Computed values

compound, symmetry, case, theory, remark, result, expt.
SnSi2, I4/mmm, -, GFN1-xTB (tight binding), -, energy per atom referenced to the I-4m2 structure 38.54 meV/atom, -
Mo6PbS8, R-3, -1.5% biaxial strain in the (0001) plane, GGA-PBEsol, -, atomic volume 17.8 Å^3/atom, unstrained Mo6PbS8 (R-3): volume = 18.63 Å³/atom (diffraction)
SnSiSe4, "C2, #5", -, HSE06@PBE, -, calculated energy gap 1.79 eV, -
BaPbZr2O6, "P4/mmm, #123", -, MACE-MPA-0 (machine-learned potential), -, E_f -2.96 eV atom⁻¹, -
Pb2HfSnO6, "I4/m, #87", -, SevenNet-l3i5 (machine-learned potential), -, atomic volume 14.1 Å^3/atom, -
CoNi3Ge2Si2, "Pmm2, #25", -, PET-OMat-S (machine-learned potential), doubtful, bulk modulus K 158 GPa, -
CaGeS2, "R-3m, #166", -, SevenNet-0 (machine-learned potential), without LO-TO splitting, highest-frequency Γ mode without LO–TO splitting 280 1/cm, -
Cu2FeSnS4, "Fmm2, #42", -1.5% biaxial strain in the (001) plane, GGA-PBE, -, longest Fe bond length in the first coordination shell 2.281 angstrom; (001) out-of-plane strain 1.901 %, -
GeSiO4, "I4_1md, #109", +0.5% uniaxial strain along [110], GGA-PBEsol, -, atomic volume 8.6 Å^3/atom, -
Mg3SeTe2, "P3m1, #156", +1% biaxial strain in the (0001) plane, GGA-PBE, -, calculated energy gap 1.94 eV, -
La2MnFeO6, "P4/mmm, #123", -, vdW-DF-cx, doubtful: it includes the strain energy of another functional's geometry, E_f -2.78 eV atom⁻¹, -
AuAlSe2, -, "sheet, +1.5% biaxial strain in its plane", MACE-MPA-0 (machine-learned potential), doubtful: it relaxed to a cell whose proportions differ from the given one's by over 8%, lowest optical phonon frequency at Γ (imaginary shown as negative) 44.87 1/cm, -
Hf2Ti5IrSi8, "Pm, #6", -, GGA-PBEsol, -, E_f -0.77 eV atom⁻¹, -
W2ReMoO8, -, "sheet, +0.75% biaxial strain in its plane", MACE-MPA-0 (machine-learned potential), -, E(ε) − E(0) 1.852 meV/atom; mean normal membrane stress (tension positive) 1.539 N/m, -
InP, -, -1% biaxial strain in the (001) plane, GFN1-xTB (tight binding), -, lowest optical phonon frequency at Γ (imaginary shown as negative) 336.7 1/cm, -
Sn2BiTaO6, "Fm-3m, #225", -, GGA-PBEsol, -, atomic volume 15.2 Å^3/atom, -